Simulation summary

Task: estimate the DFT-PBE result for Ca4Zr4S11O [P1].
Answer: heat of formation -1.86 eV/atom

Task: estimate the DFT (LDA) result for a neutral Na monovacancy in nitratine (NaNO3) (pure-element reservoirs, 40-atom supercell) (remark: doubtful: it includes the strain energy of another functional's geometry).
Answer: formation enthalpy 5.27 eV

Task: estimate the PW91 result for HfTaO4 [P4/mmm].
Answer: density of states within about 0.2 eV of the Fermi energy 0.717 states/eV per atom

Task: estimate the r2SCAN+rVV10 result for CuAl3 [Pm-3m].
Answer: theoretical band gap 0.00 eV

Q: What does DFT-PBEsol give for a neutral Si monovacancy (site 1 of 2) in SnSi4Ge5 [Cm] (pure-element reservoirs, 30-atom supercell) (remark: doubtful)?
A: The formation enthalpy is 1.60 eV.

Q: What does GFN1-xTB (tight binding) give for W12TaMo [P-1]?
A: The isotropic shear modulus μ (Hill approximation) is 144.8 GPa, the aggregate Young's modulus Y (VRH) is 372.9 GPa, the ω_max(Γ) of the simulation cell is 242.5 1/cm, the formation energy referenced to the C2/m phases of W6Mo and W6Ta is -140.0 meV per atom, the VRH Poisson's ratio is 0.287 and the longitudinal acoustic velocity (polycrystalline average) is 5.263 km s⁻¹.

Task: estimate the DFT-PBEsol result for FeTi2S2Se2(001) surface [C2/m] (film 15.7 angstroms in thickness) (remark: doubtful).
Answer: work function Φ 4.83 eV

Task: estimate the PBE+D3(BJ) result for a two-dimensional (2D) nanosheet of In3AlGa2S3Se3 [Cm] (1-layer slab) (remark: doubtful).
Answer: electron affinity 4.26 eV

Q: What does DFT (LDA) give for Al2CS(11-20) surface [R3m] (film 3.5 angstroms in thickness)?
A: The electron affinity is 2.99 eV.

Task: estimate the RPBE result for S substituting for Se in Se [Pm-3m] (1 in 64) (remark: doubtful: it includes the strain energy of another functional's geometry).
Answer: ΔE_sub 0.87 eV

Q: What does RPBE give for the (010) surface of Si2N2O [Cmc21] (8.2 Å film)?
A: The electron affinity is 3.23 eV.

Q: What does MACE-MPA-0+D3(BJ) (machine-learned potential) give for Sb2SSeTe [R3m] (remark: without LO-TO splitting)?
A: The highest-frequency Γ mode without LO–TO splitting is 236 1/cm.

Task: estimate the DFT-PBE result for the (010) surface of MoGeSi [P21/m] (5.1 Å film).
Answer: surface energy per unit area 1.92 J m-2

Task: estimate the DFT-r2SCAN result for TaNbAsP(010) surface [Imm2] (film 6.8 angstroms in thickness).
Answer: work function Φ 4.78 eV

Task: estimate the DFT (LDA) result for Nb4C2PS [P-6m2] (with +2.4% equibiaxial strain applied parallel to (0001)).
Answer: density of states within about 0.4 eV of the Fermi energy 0.398 states/eV per atom

Task: estimate the WC result for Zn substituting for Ga (next to 4 Sb) in Ga2AlAsSb2 [P2_1] (1 of 8 replaced) (remark: doubtful: it includes the strain energy of another functional's geometry).
Answer: ΔE_sub 0.66 eV

Task: estimate the DFT-r2SCAN result for S substituting for As (next to 6 Ir and 3 Sc) in ScIrAs [P-62m] (with 11.1% sulfur).
Answer: unit cell dimension a 6.510 Å, unit-cell edge length c 4.053 Å, average distance from the dopant site to its 9 nearest neighbors 2.638 Å and relative change in volume per atom 0.447 %

Task: estimate the HSE06@PBE result for a two-dimensional (2D) nanosheet of Mo2Te3S [Cm] (2-layer stack).
Answer: theoretical band gap 1.17 eV

Q: What does DFT-r2SCAN give for C substituting for P (5-fold site) in Sn3N2P2 [P2_1/m] (1 of 8 replaced) (remark: doubtful)?
A: The density of states within about 0.4 eV of the Fermi energy is 0.114 states/eV per atom.

Q: What does r2SCAN+D3(BJ) give for a sheet of Hf3Zr2S10 [C2/m] (2 layers)?
A: The electron affinity is 5.24 eV.

Q: What does HSE06@PBE give for YIn2GaN4(010) surface [Cm] (film 3.6 angstroms in thickness)?
A: The theoretical band gap is 2.50 eV.

Task: estimate the DFT-PBE result for a (001) slab of HfVGe (thickness t ≈ 7 Å (ordered-cell indices), As substitution at the outermost Ge sites).
Answer: work function Φ 2.86 eV

Q: What does DFT-r2SCAN give for a neutral Al-on-P antisite defect (next to 1 Al and 3 In) in InAl2P3 [P3m1] (cell size N_atoms = 24)?
A: The maximum site-projected spin moment is 0.001 μB.

Task: estimate the rigid-ion Morse (force field) result for BaCa3Zr4O12 [P-42m].
Answer: ω_max(Γ) of the simulation cell 962.4 1/cm

Q: What does rigid-ion Morse (force field) give for TiO2 [Pnma] (remark: doubtful)?
A: The atomic volume is 16.6 Å³/atom.
When TiO2 (P42/mnm) is measured, the volume is 10.39 Å³/atom (300 K, diffraction).

Q: What does PBE0 give for Ga substituting for Ge (site 2 of 2) in HfZrGe2O8 [I-4] (with 12.5% gallium)?
A: The theoretical energy gap between occupied and unoccupied states is 0.000 eV, the net magnetic moment of the simulation cell (spin only) is 1 μB and the maximum site-projected spin moment is 0.127 μB.

Task: estimate the SevenNet-0 (machine-learned potential) result for InGaAl2O6 [Cm].
Answer: heat of formation -2.35 eV/atom

Task: estimate the rVV10 result for a neutral S monovacancy (site 3 of 4) in 6R-TaS2 [R3m] (cell size N_atoms = 24).
Answer: density of states within about 0.4 eV of the Fermi energy 0.561 states/eV per atom

Task: estimate the r2SCAN+D3(BJ) result for a two-dimensional (2D) nanosheet of BiSbSeTe2 [C2/m] (1-layer slab) (remark: doubtful).
Answer: direction-averaged hole mass m_h (harmonic mean) 0.268 m₀

Q: What does DFT (LDA) give for Sb substituting for Te (site 3 of 4) in MoSTe [P3m1] (1 of 12 replaced) (remark: doubtful)?
A: The net magnetic moment of the simulation cell (spin only) is 0.000 μB and the maximum site-projected spin moment is 0.000 μB.

Task: estimate the MACE-MPA-0 (machine-learned potential) result for TaNb2Sb [Ama2].
Answer: polycrystalline shear wave velocity 2.862 km s⁻¹ and Debye characteristic temperature from elastic data 359.4 K

Q: What does r2SCAN+rVV10 give for Cd2SSe(110) surface [P4/mmm] (film 5.5 angstroms in thickness)?
A: The electron affinity is 4.44 eV.